compound	symmetry	case	functional	remark	result	observed
nickel trialuminide	C2/m	uniaxially strained by +2% along [100]	DFT-LDA	-	mean density of states in a window of roughly ±0.2 eV centred on E_F 0.468 states/eV per atom; average Fermi velocity 6.859 10⁵ m/s; energy relative to the unstrained structure 0.300 meV atom⁻¹; σ (uniaxial, tension positive) 0.571 GPa	-
Sn2TiBa3O9	P-3m1	-	DFT (PBEsol)	-	isotropic shear modulus μ (Hill approximation) 101.1 GPa; polycrystalline Young's modulus (Hill) 250.8 GPa; stiffness matrix element C11 296.8 GPa; stiffness matrix element C12 94.13 GPa; stiffness matrix element C13 92.09 GPa; stiffness matrix element C33 298.0 GPa	-
ZrSc2CaO6	R3	7.5 GPa	r²SCAN+D3(BJ)	-	mean atomic volume 12 Å3/atom	-
Ni4Y2Si2AsP	Amm2	-	DFT (PBEsol)	-	formation energy per atom -1.0 eV per atom	-
Ga3InAs4	Pmm2	(010) in-plane biaxial strain of +1%	AM05	-	mean atomic volume 25 Å3/atom	-
Al2GaN2Sb	I-4m2	-	r2SCAN meta-GGA	-	formation energy per atom -0.4 eV per atom	-
Sn2Ru	I4/mcm	(100) in-plane biaxial strain of +1.6%	PET-OMat-S (machine-learned potential)	-	mean atomic volume 20 Å3/atom	unstrained Sn2Ru (I4/mcm): volume = 19.37 Å³/atom (diffraction)
Zn5Se3STe	Cm	+2% biaxial strain in (001), no Poisson relaxation	DFT-LDA	-	theoretical bandgap energy 0.8 eV	-
B6O	R-3m	at 2 GPa	PBEsol+D3(BJ)	-	mean atomic volume 7 Å3/atom	B6O (R-3m) at ambient pressure: volume = 7.37 Å³/atom (diffraction)
InCuCd2S4	I-42m	keeping the Mg2CuInS4 lattice	DD-r²SCANH	-	theoretical minimum direct energy gap 1.730 eV	-
AlGa2Ni2	P-3m1	(0001) in-plane biaxial strain of +0.5%	PET-OMAD-S (machine-learned potential)	-	minimum optical phonon frequency ω_min at the Γ point (imaginary modes negative) 139.5 1/cm	-
TiAl2BaO6	R-3	-	rigid-ion Morse (force field)	without LO-TO splitting	top zone-centre optical mode 793 1/cm	-
GeSnO4	Pmmm	-	PET-MAD-S 1.6 (machine-learned potential)	-	mean atomic volume 11 Å3/atom	-
In3Ga2As2Sb3	R3m	-	DFT (PBEsol)	-	stiffness matrix element C44 22.95 GPa; ν (Hill average) 0.286; estimated Vickers hardness (empirical correlation) 3.799 GPa; longitudinal sound velocity v_l (polycrystalline) 3.873 km s⁻¹; shear sound speed (polycrystalline) 2.119 km s⁻¹; θ_D from the mean sound velocity 227.4 K	-
Bi2Ag2Ba2SeS5	Pm	-	PBEsol+D3	-	theoretical bandgap energy 1.0 eV	-
Hg3MgTe4	P-43m	-	r2SCAN meta-GGA	-	bulk modulus K 39 GPa	-
MgBeSe2	P-4m2	-	r2SCAN meta-GGA	doubtful: the cell and its end members may not have kept one structure	mixing energy relative to MgSe and BeSe in the F-43m structure 75.11 meV atom⁻¹	-
AlIn3Sb3As	Cm	-1.5% [100] uniaxial strain, lateral dimensions fixed	DFT (PBEsol)	without LO-TO splitting	top zone-centre optical mode 327 1/cm	-
Zn2HgCdTe4	Cm	uniaxially strained by +2% along [100]	r2SCAN meta-GGA	without LO-TO splitting	top zone-centre optical mode 170 1/cm	-
AgCoSe2	C2/m	-	r²SCAN+rVV10	-	theoretical bandgap energy 0.0 eV	-
Sn2GaFe3	P6/mmm	-	HSE06 hybrid DFT	-	net magnetic moment μ 0.0 μB per atom	-
Zn4CdSeTe4	R3m	(10-10) in-plane biaxial strain of -2.4%	DFT (PBEsol)	without LO-TO splitting	top zone-centre optical mode 228 1/cm	-
krypton	P63/mmc	3 GPa	HSE12s	-	theoretical bandgap energy 9.1 eV	Kr (solid) at ambient pressure: band gap = 11.6 eV (ionization to conduction band bottom)
Ti2SiGe3	Amm2	keeping the Mo2SiGe3 lattice	DFT (PBEsol)	-	electron-phonon mass enhancement parameter λ 0.654; average distance an electron travels between collisions at 300 K 3.613 nm	-
MgCa2Te3	Cmcm	-	DFT-LDA	doubtful: it includes the strain energy of another functional's geometry	formation energy per atom -1.3 eV per atom	-
SiSe2	I-42d	+2.4% biaxial strain in the (001) plane	PET-OMat-S (machine-learned potential)	-	energy relative to the unstrained structure 1.738 meV atom⁻¹; average of the two in-plane principal stresses (tension taken as positive) 0.405 GPa	-
CsBiTe2	R-3m	-	DFT-LDA	-	stiffness matrix element C33 54.88 GPa; stiffness matrix element C44 23.44 GPa; ν (Hill average) 0.283; longitudinal sound velocity v_l (polycrystalline) 2.888 km s⁻¹; shear sound speed (polycrystalline) 1.589 km s⁻¹; θ_D from the mean sound velocity 156.1 K	-
Ag3Al	Pm-3m	-	r2SCAN meta-GGA	-	electron-phonon mass enhancement parameter λ 0.395; average distance an electron travels between collisions at 300 K 14.70 nm	-
Hg5MgSe4Te2	P31m	-	AM05	-	formation energy per atom -0.4 eV per atom	-
Ga2AlNP2	Imm2	-3% biaxial strain in the (001) plane, other dimensions held	HSE06 hybrid DFT	-	theoretical minimum direct energy gap 1.052 eV	-
PtCu2Zn3	P4/mmm	on the lattice of PtAu2Zn3	DFT-LDA	-	mean density of states in a window of roughly ±0.2 eV centred on E_F 0.292 states/eV per atom	-
zinc aluminum selenide	P-42m	-	DFT-LDA	-	formation energy per atom -0.8 eV per atom	-